DFT-PBE gives Sc3Ni4Sb3 [P3m1] a formation enthalpy of -0.73 eV per atom.
Measurements on YC2 (I4/mmm) find a formation enthalpy of -90.9 kJ/mol (give or take 0.059, at 298 K, by Knudsen effusion mass spectrometry). DFT-PBE gives YC2 [P42/mnm] a formation enthalpy of -0.09 eV per atom.
DFT (r2SCAN) gives Cu3MnSe2S2 [Cmm2] a maximum spin polarization of the current over all directions of 0.0 %, a maximum altermagnetic spin splitting of 0.00 eV and an average AM spin splitting of 0.000 eV.
DFT (r2SCAN) predicts that Ba3WO6 [Fm-3m] has a maximum phonon frequency ω_max at the Gamma point (no NAC) of 850 1/cm.
PBE0 predicts that La2ZnSiO6 [R-3] has a V/N of 11.2 Å³/atom.
DFT (r2SCAN) predicts that RbSnIO6 [P6322] has a formation enthalpy of -1.15 eV per atom.
DFT-PBE gives Ir2VAl [Fm-3m] a site magnetic moment (max.) of 1.26 Bohr magnetons, a saturation magnetic polarisation J_s of 0.40 T, an absolute DOS spin polarization at E_F of 86 % and a ferromagnetic stabilization energy relative to the lowest competing magnetic order of 55.2 meV per magnetic atom.
DFT (r2SCAN) predicts that K2BaO2 [P-3m1] has a crystallographic density D_x of 3.87 g/cm^3, an energy relative to competing phases of 40 meV/atom and an atomization energy per atom of 3.65 eV per atom.
In experiments on Hg2Cl2 (I4/mmm), the formation enthalpy is -262 kJ/mol, or -0.679 eV/atom (calorimetry). r2SCAN+rVV10 gives HgCl [P21/c] a formation enthalpy of -0.71 eV per atom.
r2SCAN+U predicts that V2O3F [Pc] has a site magnetic moment (max.) of 1.44 Bohr magnetons, a saturation magnetic polarisation J_s of 0.57 T and a ferromagnetic stabilization energy relative to the lowest competing magnetic order of 10.1 meV per magnetic atom.
r2SCAN+D4 predicts that P4S3Br2 [Cm] has a magnetic moment of 0.00 μB per atom.
r2SCAN+D4 predicts that (CNCl)3(CCl4) [Pm] has a calculated minimum direct band gap of 4.84 eV.
Measurements on CrI2 (Cmcm) find a formation enthalpy of -156.9 kJ/mol (298.15 K). r2SCAN+rVV10 predicts that CrI2 [Pbcn] has a formation enthalpy of -0.54 eV per atom.
PBEsol+DMFT at 600 K with a fixed double counting predicts that CoNi5Rh [Cm] (double counting: fixed, kelvin: 600) has a magnetic-ion contribution to the states at the poorer edge of the DMFT gap (0 if there is no gap or a wide band sets it) of 0.0 %.
r2SCAN+rVV10 gives Rb2La3AsS4 [R-3m] a crystallographic density D_x of 4.35 g/cm^3, an energy relative to competing phases of 2 meV/atom and an atomization energy per atom of 5.09 eV per atom.
DFT-PBE predicts that Cs2NaBiO4 [P21/m] has a V/N of 23.2 Å³/atom.